Simulation summary

* In6Al2P6SbAs (space group Cm): BLYP+D3(BJ) formation energy -0.32 eV atom⁻¹
* AgAu4CuSn6 (space group R3): RPBE (remark: doubtful: it includes the strain energy of another functional's geometry) E_mix (ref. Au5CuSn6 and Ag5CuSn6, both R-3) -0.925 meV/atom
* monoclinic Al2In3As4Sb (space group Cm), point defect V_In⁰ (site 2 of 3), 30-atom supercell, referenced to the pure elements: GGA-PBEsol E_form 2.56 eV
* TaNbO3 (space group Cm): LDA theoretical band gap 0.00 eV
* rhombohedral TiY3O6 (space group R3): optB88-vdW maximum local spin moment 0.782 μB
* IrRu3Se8 (space group R-3): MACE-MPA-0 (machine-learned potential) volume 18.2 Å³ per atom
* zabuyelite (Li2CO3) (space group C2/c): GGA-PBEsol volume 9.7 Å³ per atom; vs observed: volume = 9.73 Å³/atom (diffraction)
* δ-WN (11-20) surface (space group P-6m2), thickness t = 10.0 Å: PW91 work function φ 4.18 eV; vs observed: WN (phase not stated): work function = 5 eV (capacitor top electrode material)